Compound; Space group; Case; Theory; Remark; Result; experiment
HfI4; P-1; neutral H interstitial, 30-atom cell; r2SCAN+D3(BJ); -; "computed widest gap near the Fermi level 1.994 eV; computed gap between filled and empty levels 0.029 eV"; -
beta-vanadium pentoxide; -; -; r2SCAN+rVV10; -; "computed widest gap near the Fermi level 1.798 eV; computed gap between filled and empty levels 1.798 eV"; V2O5 (orthorhombic, Pmmn): optical gap 2.2 eV (single crystal, optical absorption edge)
ThTa2O7; #2; neutral missing oxygen atom (site 4 of 7), 40 atoms/cell; DD-r2SCANH; doubtful; "computed widest gap near the Fermi level 3.401 eV; net spin moment of the cell 0.500 μB; largest spin moment on one atom 0.071 μB"; -
PtTeSe4; -; sheet; HSEsol; -; "computed widest gap near the Fermi level 0.949 eV; computed gap between filled and empty levels 0.949 eV"; -
Ga4Al3P2As5; P1; -; GGA-PBEsol; -; "computed widest gap near the Fermi level 1.334 eV; computed gap between filled and empty levels 1.334 eV"; -
Mg8O2AsS5; #9; dopant pair: middle; HSEsol; -; "computed widest gap near the Fermi level 1.350 eV; computed gap between filled and empty levels 1.350 eV; net spin moment of the cell 2 μB; largest spin moment on one atom 0.473 μB"; -
H2MnPCO6; #12; silicon dopant on a phosphorus site, 1 in every 4 substituted; HISS; -; "computed widest gap near the Fermi level 3.692 eV; computed gap between filled and empty levels 0.000 eV; net spin moment of the cell 19 μB; largest spin moment on one atom 4.460 μB"; -
NaLiBa2H6; #123; magnesium dopant on a sodium site, 1 in every 4 substituted; HSE; -; "computed widest gap near the Fermi level 3.081 eV; computed gap between filled and empty levels 0.000 eV"; -
ecandrewsite (zinc metatitanate); -; cobalt dopant on a zinc site, 1 in every 8 substituted; DD-r2SCANH; -; "computed widest gap near the Fermi level 4.056 eV; computed gap between filled and empty levels 4.056 eV; net spin moment of the cell 3 μB; largest spin moment on one atom 2.737 μB"; undoped ZnTiO3 (R-3): band gap 3.1 eV
Ga8P7As; Cm; neutral Ga vacancy (site 3 of 8), 32-atom cell; AM05; -; "computed widest gap near the Fermi level 1.205 eV; computed gap between filled and empty levels 0.000 eV"; -
ilmenite-type nickel titanate; -; iron dopant on a titanium site, 1 in every 8 substituted; HSE; "not the ground state; doubtful"; computed widest gap near the Fermi level 1.912 eV; -
Hf3Zr2S9Te; -; nitrogen dopant on a sulfur site (site 3 of 9) in a sheet, 1 in every 18 substituted; HSE; -; "computed widest gap near the Fermi level 0.307 eV; computed gap between filled and empty levels 0.000 eV"; -
In3Al3PAs5; #146; tin dopant on an aluminum site (site 3 of 3), 1 in every 6 substituted; HSE; -; "computed widest gap near the Fermi level 0.821 eV; largest spin moment on one atom 0.151 μB"; -
Ga3AlSb4; #115; -; MS1; -; "computed widest gap near the Fermi level 0.490 eV; computed gap between filled and empty levels 0.490 eV"; -
GaAl6BN8; F-43m; neutral N vacancy (next to 3 Al and 1 Ga), 32-atom cell; DD-r2SCANH; -; "computed widest gap near the Fermi level 2.916 eV; computed gap between filled and empty levels 0.000 eV"; -
delafossite silver indium oxide; #166; bismuth dopant on a silver site, 1 in every 7 substituted; HSE12; -; "computed widest gap near the Fermi level 0.996 eV; computed gap between filled and empty levels 0.855 eV; net spin moment of the cell 2 μB"; undoped AgInO2 (3-layer polytype, R-3m): band gap 2.1 eV (powder, diffuse reflectance)